Computed values

Ti3O5(OH)2 (C2/m) / r2SCAN0 / average volume per atom: 11.5 Å³/atom; vs measured: volume = 11.31 Å³/atom (300 K, diffraction)